Computed values

crystal, symmetry, case, theory, volume per atom [Å^3/atom], experiment
Pd2Au, I4/mmm, -, BLYP, 17, -
Ag2 Cd1 Ge1 Te4, "I-4, No. 82", -, GAM, 36, -
Al6 Cd1 W3 Zn2, "Fmmm, No. 69", -, optB88-vdW, 16, -
zinc-blende CdTe, "F-43m, No. 216", +4.5% uniaxial strain along [110], SCAN+rVV10, 35, unstrained CdTe (F-43m): volume 34.01 Å³/atom (diffraction)
ZrNH, F-43m, -, SCAN+rVV10, 10, -
thortveitite (Sc2Si2O7), C2/m, -, SevenNet-0 (machine-learned potential), 12, volume 11.47 Å³/atom (diffraction)
Ba2 Br1 C1 I1 N2, "Cm, No. 8", at 6 GPa, DFT-r2SCAN, 25, -
In3Ga2P2Sb3, R3m, -, HISS, 28, -
delafossite AgInO2, "R-3m, No. 166", -2% uniaxial strain along [11-20], mBEEF, 15, unstrained AgInO2 (R-3m): volume 14.63 Å³/atom (diffraction)
La3Si2N3O4, I-4m2, -, MACE-MPA-0 (machine-learned potential), 12, -
rhombohedral Ni3C, -, -, rev-vdW-DF2, 10, -
AuCu6Si, P-6m2, -, AM05, 12, -
Br1 Te1 Tl3, "C2/m, No. 12", -1.5% biaxial strain in the (100) plane, WC, 35, -
wurtzite GaP, P63mc, +1.6% uniaxial strain along [11-20], DFT-PBEsol, 20, unstrained GaP (F-43m): volume 20.24 Å³/atom (diffraction)
Pt3 V1, "Fmmm, No. 69", -, DFT-PBEsol, 14, Pt3 V1 (Pm-3m): volume 14.49 Å³/atom (diffraction)
As1 Cd1 P1 Sn1, "I212121, No. 24", +2% biaxial strain in the (100) plane, HISS, 27, -
Al1 B5 N6, "R3, No. 146", -, DFT-r2SCAN, 7, -
Bi1 La1 Rb2 Te4, "P2/m, No. 10", -, DFT-PBEsol, 39, -
Ba1 C2 Mg1 O6, "R-3, No. 148", -, PET-OMat-S (machine-learned potential), 13, Ba1 C2 Mg1 O6 (R32): volume 12.19 Å³/atom (diffraction)
InSb-I, -, +2.4% uniaxial strain along [110], GAM, 39, unstrained InSb (F-43m): volume 33.98 Å³/atom (diffraction)
δ-GaSe, "P63mc, No. 186", +1% uniaxial strain along [1-100], PET-OMat-S+D3(BJ) (machine-learned potential), 25, unstrained GaSe (P63mc): volume 24.41 Å³/atom (diffraction)
La2Rh6BC, Fm-3m, -, DFT-PBEsol, 15, -
Al1 Ga3 P2 Sb2, "P3m1, No. 156", -, DFT-r2SCAN, 25, -
Ti2CuPtGa2, P-6m2, -, DFT-r2SCAN, 15, -